How well do first-principles methods describe L12 YIn3?

Resistivity at 300 K: calculated: GGA-PBEsol 12.67 μΩ cm; r²SCAN 13.2 μΩ cm; phonons alone in r2SCAN, at 300 K 13.45 μΩ cm | expt.: 8 μΩ cm (single crystal, 295 K, four-wire resistance)
Thermal expansion at 300 K: calculated: r2SCAN+rVV10, quasi-harmonic to first order 17 10⁻⁶/K; GGA-PBEsol 17.36 10⁻⁶/K; PET-OMAD-S (machine-learned potential) 20.47 10⁻⁶/K; PBEsol, quasi-harmonic to first order 17.7 10⁻⁶/K; r2SCAN+rVV10 18.8 10⁻⁶/K | expt.: 18.2 10⁻⁶/K (293 K, X-ray diffraction)
Lattice constant a: calculated: GGA-PBEsol 4.566 Å; r²SCAN 4.618 Å; DFT-LDA 4.517 Å; GGA-PBE 4.653 Å | expt.: 4.6 Å (diffraction); 4.593 Å